Computed values

Q: What does the study of adsorption in HSE06+D4 (starting from r2SCAN's structures) give for the (110) surface of ZnBeO2 [I-42d]?
A: The E_ads(H) from HSE06+D4 is 0.807 eV.

Task: estimate the r2SCAN+D4 result for NdBiO2Br2 [P4mm].
Answer: cell volume per atom 20.8 Å^3/atom

Q: What does r2SCAN meta-GGA give for the (001) facet of Y15MnO16(O2)8 [Cm] (remark: may be polar)?
A: The surface energy is 1.11 J m-2.

Q: What does r2SCAN meta-GGA give for AlWCl8 [Cmcm]?
A: The cell volume per atom is 28.7 Å^3/atom.

Task: estimate the r2SCAN meta-GGA result for the (102) facet of Co2Al [P4/mmm].
Answer: surface energy 2.43 J m-2

Task: estimate the HSE06 hybrid DFT result for farringtonite-type Co3(PO4)2.
Answer: largest atomic magnetic moment 2.65 μ_B, μ_0M_s 0.00 T and energetic preference for ferromagnetism over the lowest-lying alternative ordering -5 meV per magnetic atom
Measurements on it find an ordered moment of 3.77 μB (single crystal, for Co, 4.2 K, single-crystal neutron diffraction).

Task: estimate the r2SCAN meta-GGA result for Fe3Co4Si [I4/mmm].
Answer: spin polarization of the current (negative for minority spin) 89 %, lowest Drude plasma frequency in any crystal direction 5.55 eV, maximum plasma frequency over all directions 5.76 eV, ρλ 13.5 10⁻¹⁶ Ω m², best-axis ρλ product 12.6 10⁻¹⁶ Ω m² and ρ × λ (worst-case axis) 15.7 10⁻¹⁶ Ω m²

Q: What does r2SCAN+rVV10 give for the (010) surface of Sn4TeSe3 [Pmn21]?
A: The depth of the conduction band minimum below the vacuum level in semilocal DFT is 3.82 eV and the ionisation energy I at the semilocal level is 4.17 eV.